Calculated properties

When Hg6S3SeTe2 (space group P3m1) is calculated with PBEsol, the shear modulus (Hill average) is 14.24 GPa, the Young's modulus (Hill average) is 39.00 GPa, the elastic constant C11 is 69.86 GPa, the elastic constant C12 is 42.96 GPa, the elastic constant C13 is 35.65 GPa and the elastic constant C33 is 80.53 GPa.
When CaCdF4 (space group I41/amd) (on the lattice of CaZnF4) is calculated with r2SCAN, the mean distance to the nearest neighbour is 2.310 Å and the mean distance from the Cd site to its 4 nearest neighbours is 2.309 Å.
When BaIrP2Rh (space group I-4m2) is calculated with PBEsol, the resistivity times mean free path, ρλ (in the basal plane) is 14.39 10⁻¹⁶ Ω m², the Poisson's ratio (Hill average) is 0.273, the longitudinal speed of sound in a polycrystal is 4.602 km/s, the transverse speed of sound in a polycrystal is 2.572 km/s and the elastic Debye temperature is 318.0 K.
When Ba3GeO5 (space group P-43m) is calculated with PBEsol, the lowest optical phonon at the zone centre (negative if imaginary) is 52.19 cm⁻¹, the mean electronic relative permittivity is 3.750, the long-wavelength refractive index (mean over directions) is 1.937 and the birefringence (extraordinary less ordinary index) is 0.000. Experimentally, Ba3GeO5 (tetragonal) has a refractive index of 1.9 (at 589 nm, least principal value).
We ran r2SCAN+rVV10 on BrClH2Na4O2 (space group Pm) (-3% strain applied along the [010] axis) and found that its theoretical band gap is 4.0 eV.
We ran HSE06 on ScW4Zr (space group F-43m) and found that its volume is 18 Å³ per atom.
We ran r2SCAN on Ag2BGaSSe3 (space group P1) and found that its formation energy is -0.4 eV per atom.
We ran MACE-MPA-0 (machine-learned potential) on V3C2 (space group R-3c) and found that its elastic constant C44 is 134.2 GPa, its Poisson's ratio (Hill average) is 0.327, its longitudinal speed of sound in a polycrystal is 8.912 km/s, its transverse speed of sound in a polycrystal is 4.516 km/s and its elastic Debye temperature is 694.6 K.
When AsTeY (space group P4/nmm) (under 3 GPa pressure) is calculated with HSE06 (remark: without LO-TO splitting), the highest zone-center phonon is 198 cm⁻¹.
We ran r2SCAN on Cl4CsInK2 (space group P2/m) and found that its theoretical band gap is 3.8 eV.
We ran PET-MAD-S 1.6 (machine-learned potential) on Cu3PS4 (space group Pmn21) (+0.8% biaxial strain in the (001) plane) and found that its volume is 17 Å³ per atom. As measured, unstrained Cu3PS4 (Pmn21) has a volume of 17.52 Å³/atom (diffraction).
We ran HSE06 on CoZn (space group Pm-3m) (remark: doubtful) and found that its formation energy is -0.1 eV per atom.
We ran PBEsol on ordered In0.2Al0.8Sb (space group R3m) (remark: without LO-TO splitting) and found that its highest zone-center phonon is 323 cm⁻¹.
We ran r2SCAN on AgIn2LiS3Se (space group P1) and found that its volume is 25 Å³ per atom.
We ran HSE06 on Cd4Hg2Se2TeS3 (space group C2) (at 2 GPa) and found that its theoretical band gap is 1.2 eV.
We ran LDA on CaS2 (space group I4/mcm) (remark: without LO-TO splitting) and found that its highest zone-center phonon is 483 cm⁻¹.
When 1T-HfS2 (space group P-3m1) (under 4 GPa pressure) is calculated with rev-vdW-DF2 (remark: without LO-TO splitting), the highest zone-center phonon is 350 cm⁻¹. In the lab, HfS2 (P-3m1) at ambient pressure shows a highest zone-centre phonon of 338 cm⁻¹ (Raman at room temperature).
When Mn4Fe3Ni (space group P4/mmm) is calculated with PBEsol+DMFT, the largest lasting moment of a d shell in the paramagnet is 3.253 μB and the largest instantaneous moment of a d shell is 3.482 μB.
When Hf2Pt3 (space group I4/mmm) is calculated with OFR2, the formation energy is -1.1 eV per atom.
When CoHf2IrSi4Zr2 (space group C222) is calculated with PBEsol, the lowest optical phonon at the zone centre (negative if imaginary) is 33.73 cm⁻¹.
We ran rVV10 on Au4MnSc (space group P4/mmm) and found that its magnetic moment is 0.6 μB per atom.
When 2H-CuO2Y ((0001) plane strained biaxially by +1%) is calculated with TM, the volume is 16 Å³ per atom.
When monoclinic Cu2S3Sn (-1% strain applied along the [001] axis) is calculated with HISS, the theoretical smallest direct gap is 1.418 eV, the energy relative to the unstrained cell is 0.560 meV/atom and the uniaxial stress, positive in tension is -0.883 GPa.
When Cr4V3W5 (space group Imm2) is calculated with PBEsol, the density of states within about 0.4 eV of the Fermi level is 0.568 states/eV per atom, the shear modulus (Hill average) is 118.5 GPa, the Young's modulus (Hill average) is 310.7 GPa, the highest zone-centre vibration of the computed cell is 309.8 cm⁻¹, the energy of mixing from VW3 and VCr3 in the Fm-3m structure is 48.47 meV/atom and the Poisson's ratio (Hill average) is 0.311.